First-principles data

CdHgSeTe in P3m1, trigonal
functional: PBEsol+D3(BJ)
calculated E_gap: 0.00 eV

Na2InBiI6 in R3, rhombohedral, (0001) in-plane biaxial strain of +1%, no out-of-plane cell relaxation
functional: DFT (PBEsol)
calculated E_gap: 1.40 eV

Pb2Sn4Se5Te in P3m1, trigonal
functional: PET-OMAD-S (machine-learned potential)
remark: without LO-TO splitting
ω_max(Γ): 152 1/cm

epsilon-NbN in P63/mmc, at 1.5 GPa
functional: TM
V/N: 10.7 Å^3/atom
experiment: NbN (Fm-3m) at ambient pressure: volume 10.47 Å³/atom (diffraction)

Pt2Al3 in P63/mmc, hexagonal, under an applied pressure of 9 GPa
functional: DFT-LDA
DOS within ~0.2 eV of EF: 0.383 states/eV per atom

Cd3Zn5Te8 in R3m
functional: bond-order (force field)
remark: without LO-TO splitting
ω_max(Γ): 232 1/cm

AuCu2Al in P4/mmm, tetragonal
functional: EAM (force field)
lowest optical phonon frequency at Γ (imaginary shown as negative): 112.2 1/cm

CoAgRu6 in P2/m, monoclinic
functional: MACE-MPA-0 (machine-learned potential)
K0: 249 GPa